Calculations on orthorhombic GePtTe in Pca2_1 with rev-vdW-DF2 (remark: doubtful: the gap is so narrow that the bands may be crossed or inverted) yield a theoretical smallest direct gap of 0.512 eV.

With HSE12, we obtain for tetragonal BiNbO4 in I4_1/a a theoretical smallest direct gap of 4.730 eV. Experimentally, BiNbO4 (P-1) has a band gap of 3.36 eV (powder, diffuse reflectance).

Calculations on a (110) slab of BiTe4Tl5 (around 9 Å in thickness, indices relative to the ordered structure's axes, outermost Tl exchanged for Rb) with PBEsol yield a theoretical smallest direct gap of 1.037 eV.

With HLE16, we obtain for trigonal F6PdTl2 in P-3m1 a theoretical smallest direct gap of 1.801 eV.

With HISS, we obtain for the (10-11) surface of BaCa2P2 in P-3m1 (3.6 Å film) a theoretical smallest direct gap of 2.266 eV.

Calculations on the tetragonal FLaPRh (100) surface in P4/nmm (9.7 Å thick) with PBEsol (remark: doubtful: the gap is so narrow that the bands may be crossed or inverted) yield a theoretical smallest direct gap of 0.189 eV.

With LDA, we obtain for the monoclinic CdK2S4Sn (100) surface in C2 (14.2 Å thick) a theoretical smallest direct gap of 1.676 eV.

Calculations on ScNbCo2Sb2 in Pmn21 with PBEsol yield a theoretical smallest direct gap of 0.903 eV.

With HSE06@PBE, we obtain for the rhombohedral ordered Sn0.5Ge0.5Se0.5Te0.5 (11-20) surface in R3m (6.3 Å thick) a theoretical smallest direct gap of 1.298 eV.

With LDA, we obtain for a (010) slab of Al2Ga3NP4 (around 8 Å in thickness, indices relative to the ordered structure's axes, outermost P exchanged for As) a theoretical smallest direct gap of 1.510 eV.

Calculations on trigonal BiBr6CsSr in P312 with HSE06 yield a theoretical smallest direct gap of 4.509 eV.

With HSE06, we obtain for the tetragonal AgO3Ta (101) surface in P4/mbm (9.6 Å thick) a theoretical smallest direct gap of 3.618 eV.